Simulation summary

Compound	Space group	Case	observed	Functional	Remark	WF [eV]
tetragonal titanium trialuminide(2 1 3)	I4/mmm	outer planes as cut: Ti/Al/Al/Al at depths of 0.0/0.4/0.7/1.1 Å, axes: 3.8 × 3.8 × 8.6 Å	-	optB88-vdW//rev-vdW-DF2	not checked against measurements	3.9
NbAl3	I4/mmm	(213) surface, outer planes as cut: Nb/Al/Al/Al at depths of 0.0/0.4/0.7/1.1 Å, axes: 3.8 × 3.8 × 8.6 Å	-	optB88-vdW//rev-vdW-DF2	not checked against measurements	4.0
Co(0001) under 1.5% of biaxial compression	-	-	-	r²SCAN+rVV10	-	5.2
orthorhombic zirconium disilicide(1 3 0)	Cmcm	outer planes as cut: Si/Zr/Si/Si at depths of 0.0/0.2/0.3/1.2 Å, axes: 3.7 × 14.8 × 3.7 Å	ZrSi2 (Cmcm): work function 3.95 eV	optB88-vdW//rev-vdW-DF2	not checked against measurements	4.4
Mo-alloyed Cu(111), with a top-layer Mo fraction of 0.25	-	-	-	RPBE	the added element's arrangement is assumed	4.5
Ru	P63/mmc	(0001) surface, 17.0 Å slab, relaxed in the 1×1 cell, cut between atomic planes 2.13 Å apart	Ru (hcp, P63/mmc): work function 5.4 eV (single crystal, (0001) face)	r2SCAN	-	5.0
hexagonal WAl₅(101̄1)	P6₃22	outer planes as cut: Al/W/Al/W at depths of 0.0/0.3/0.6/0.9 Å	-	RPBE//rev-vdW-DF2	not checked against measurements	4.2
monoclinic CuAl(2 0 1)	C2/m	outer planes as cut: Cu2/Cu/AlCu/Al at depths of 0.0/0.1/0.7/0.8 Å, axes: 12.1 × 4.1 × 6.9 Å	-	optB88-vdW//rev-vdW-DF2	not checked against measurements	4.8
trigonal Ni₂Al₃(101̄2)	P3̄m1	outer planes as cut: Al/AlNi/AlNi/Al at depths of 0.0/0.7/1.3/2.0 Å, axes: 4.0 × 4.0 × 4.9 Å	-	optB88-vdW//rev-vdW-DF2	not checked against measurements	4.4
cubic aluminum(7 7 5)	Fm3̄m	vicinal to (111), no surface reconstruction	Al (Fm-3m): work function 4.28 eV (clean metal electrode)	RPBE on rescaled PBEsol geometries	not checked against measurements	4.0
HfSi	Pnma	(100) surface, outer planes as cut: Si/Hf/Hf/Si at depths of 0.0/0.9/1.9/2.8 Å, axes: 6.9 × 3.8 × 5.2 Å	-	RPBE//rev-vdW-DF2	not checked against measurements	4.7
Mo(110) under 3% of biaxial tension	-	-	-	RPBE	-	4.3
ZrAl3	I4/mmm	(103) surface, outer planes as cut: Al/Al/Al/Al at depths of 0.0/0.4/0.8/1.2 Å, number 2 by rising energy of 2 such terminations, which differ deeper down, axes: 4.0 × 4.0 × 17.3 Å	ZrAl3 (phase not stated): work function 3.31 eV (1400 K, approximate)	RPBE//rev-vdW-DF2	not checked against measurements	4.0
cubic metallic rhodium(2 2 3)	Fm3̄m	vicinal to (111), no surface reconstruction	Rh (fcc, Fm-3m): work function 4.8 eV (photoelectric)	PBEsol	not checked against measurements	5.1
Pt2Si	I4/mmm	(110) surface, outer planes as cut: Si/Pt2/Si/Pt2 at depths of 0.0/1.4/2.8/4.2 Å, axes: 4.0 × 4.0 × 6.0 Å	Pt2Si (I4/mmm): work function 5.17 eV (photoemission in ultrahigh vacuum)	optB88-vdW//rev-vdW-DF2	not checked against measurements	4.6
nickel disilicide(2 2 1)	-	CaF2 type, unreconstructed, vicinal of (111), intact Si-Ni-Si terrace layer, lowest-energy edge (PBEsol, midpoint μ), min. CN = 6 at Ni, stoichiometric	-	PBEsol	not checked against measurements	4.7
hexagonal palladium silicide(101̄1)	P6̄2m	outer planes as cut: Pd/Pd/Pd/Pd at depths of 0.0/0.5/0.8/1.1 Å	Pd2Si (P-62m): work function 5.1 eV (approximate mid-value of reported values)	r²SCAN+rVV10//rev-vdW-DF2	not checked against measurements	4.5
orthorhombic titanium disilicide(0 1 1)	Fddd	outer planes as cut: Si2/Ti2/Si2/Si2 at depths of 0.0/1.0/1.9/3.0 Å, axes: 4.8 × 8.3 × 8.5 Å	TiSi2 (Fddd): work function 3.95 eV	optB88-vdW//rev-vdW-DF2	not checked against measurements	5.0
orthorhombic rhodium silicide(1 1 1)	Pnma	outer planes as cut: Si/Rh/Rh/Si at depths of 0.0/0.8/1.1/1.9 Å, axes: 5.6 × 3.1 × 6.4 Å	-	RPBE//rev-vdW-DF2	not checked against measurements; the surface reconstructs far from this termination	4.6
cubic nickel monoaluminide(2 1 0)	Pm3̄m	unreconstructed stepped surface with (110) terraces, edge termination favoured by PBEsol at midpoint chemical potentials, minimum coordination number 8 (on Al), Al-enriched by 0.5 atoms per period vs. bulk and terraces	NiAl (CsCl structure (B2), Pm-3m): work function 4.81 eV ((110) face, photoemission low-energy cutoff)	LDA on rescaled PBEsol geometries	not checked against measurements	4.5
cubic titanium mononitride(2 2 1)	Fm3̄m	unreconstructed vicinal with (111) terraces ending in N, next-to-lowest-energy edge termination in PBEsol with chemical potentials halfway between their limits, least coordinated site 2-coordinate N, 0.33 extra N per repeat compared with bulk and terraces	TiN (Fm-3m): work function 3.74 eV	RPBE on rescaled PBEsol geometries	not checked against measurements	7.1
cubic cobalt disilicide(2 2 1)	Fm3̄m	outer planes as cut: Si2/Co/Si2/Co at depths of 0.0/0.4/0.9/1.3 Å	CoSi2 (Fm-3m): work function 4.62 eV (polycrystal)	optB88-vdW//rev-vdW-DF2	not checked against measurements	5.2
orthorhombic iridium monosilicide(0 1 1)	Pnma	outer planes as cut: Ir2/Ir2/Si2/Si2 at depths of 0.0/0.3/1.1/2.1 Å, axes: 5.6 × 3.3 × 6.3 Å	IrSi (Pnma): work function 5.08 eV (photoemission in UHV)	RPBE//rev-vdW-DF2	not checked against measurements	4.9
cubic platinum(1 1 1)	Fm3̄m	reconstruction not included	work function 5.93 eV ((111) face, relative to total-emission value 5.32 eV, field emission)	LDA on rescaled PBEsol geometries	not checked against measurements	6.1